Computed values

## GaAl3Se6 (P6), gap: HSE06, wavelength: 193, period: 100, width: 30, height: 150
Meep, on r2SCAN with the gap of HSE06 results
wire-grid extinction ratio (ER) at λ = 193 nm: 34.6 dB
WGP transmittance at 193 nm: 29 %

## AsBeP (#15)
HSE results
atomic volume: 17.2 Å³ per atom

## BaCaFeN2 (#12)
HSE results
calculated bandgap: 1.70 eV

## (103)-oriented CdHgS4Zn2 surface (#121)
r²SCAN results
E_surf: 0.59 J m-2

## CdCs2GaRbTe4 (#19)
HSE results
ΔEf: -0.96 eV per atom

## chalcopyrite beryllium silicon nitride (#122)
r2SCAN+rVV10 results
atomic volume: 8.3 Å³ per atom
experiment: BeSiN2 (Pna21): volume = 8.36 Å³/atom (diffraction)

## AlInSb2 (#122), temperature: 300, bands: hse06, carriers: holes, doping: 19
AMSET without the carriers' screening of phonons (r2SCAN's bands fitted to HSE06's, with spin-orbit coupling) results
Seebeck coefficient calculated with AMSET at 300 K and a hole concentration of 10¹⁹ cm⁻³: 239 uV/K
(S²σ)_max for hole doping (AMSET, T = 300 K): 17.7 μW/(cm K²)
p-type PF_max (AMSET, best axis, 300 K): 17.9 μW/(cm K²)
thermoelectric power factor (PF) anisotropy ratio, best/worst axis, with hole doping optimized for the best axis (AMSET, T = 300 K): 1.0
figure of merit zT at 300 K and optimal hole doping, using an assumed value of κl: 0.41

## spinel zinc aluminum sulfide
G0W0 from r2SCAN, with spin-orbit coupling where it matters, averaged at 300 K, over all directions results
G₀W₀ mean hole effective mass mh*: 0.75 m_0

## Lu3HfPt4Sn4 (P-62m)
r²SCAN results
ΔEf: -1.07 eV per atom

## ZnBeO2 (I-42d), temperature: 300, mass of: Be, mass: 65.4
Boltzmann equation in the hybrid HSE06, with Be's mass set to 65.4 results
κC/(κP + κC) at T = 300 K (phonon BTE, HSE06, mass substitution on one element): 1.51 %
four-phonon scattering fraction for heat-carrying phonons at 300 K (BTE, HSE06, one element's mass changed): 4.1 %
phonon mean free path at 50% cumulative lattice thermal conductivity at 300 K (BTE, HSE06, one element's mass changed): 132.7 nm
HSE06 phonon BTE thermal conductivity in the a direction at 300 K with a modified mass for one atomic species: 30.96 W/(m·K)
κph,b (300 K, HSE06 BTE, modified mass for one atomic species): 30.96 W/(m·K)
c-axis lattice thermal conductivity κl at T = 300 K from Boltzmann transport with the HSE06 hybrid functional and a modified mass for one element: 25.55 W/(m·K)

## V2N (P42/mnm)
r²SCAN results
remark: the magnetic order is undecided
magnetic moment: 0.00 μB/atom

## MoN2Ta2W (#99)
r²SCAN results
atomic volume: 12.4 Å³ per atom

## BOs3Pa (#187)
r2SCAN+rVV10 results
calculated bandgap: 0.00 eV

## (20-21)-oriented Cs2Mo3O12Ti surface (#150)
r²SCAN results
remark: perhaps lowered by a distortion
E_surf: 0.27 J m-2

## Te2TlY (#166), temperature: 300
r²SCAN results
κL along c at 300 K (r2SCAN-BTE): 0.90 W/(m·K)

## (10-11)-oriented AuP3Si2 surface (#156)
r²SCAN results
E_surf: 0.47 J m-2

## HgS4Tl2 (#121)
r²SCAN results
magnetic moment: 0.00 μB/atom

## Mg2MnPd3Te3 (#44)
r²SCAN results
ΔEf: -0.65 eV per atom

## As3Ba2Ca2F5Zn3 (#129)
r²SCAN results
modulus of elasticity in shear: 34 GPa
Young's modulus: 88 GPa

## (132)-oriented Co5GeMn6 surface (#65)
r²SCAN results
E_surf: 2.15 J m-2

## pyrochlore Y2Ti2O7 (Fd-3m)
HSEsol results
calculated bandgap: 4.57 eV

## SrCaO2 (P4/mmm)
HSE results
calculated bandgap: 4.94 eV

## Ge2N10Sc3Ti4 (#164), spin-orbit: if heavy
phonons alone in r2SCAN, at 300 K results
resistivity due to electron-phonon scattering at 300 K: 39.18 μΩ·cm
electron mean free path λ at 300 K (r2SCAN, with any SOC correction): 4.7 nm

## B4Os4Tb (#86)
r2SCAN+rVV10 results
current spin polarisation (positive for majority spin): 0.00 %
√⟨v_F²⟩: 1.58 10⁵ m/s
minimum directional plasma frequency: 1.92 eV
product of bulk resistivity and electron mean free path: 20.5 10⁻¹⁶ Ω m²
product of bulk resistivity and mean free path along the most favourable axis: 20.0 10⁻¹⁶ Ω m²
ρλ along the worst axis: 21.6 10⁻¹⁶ Ω m²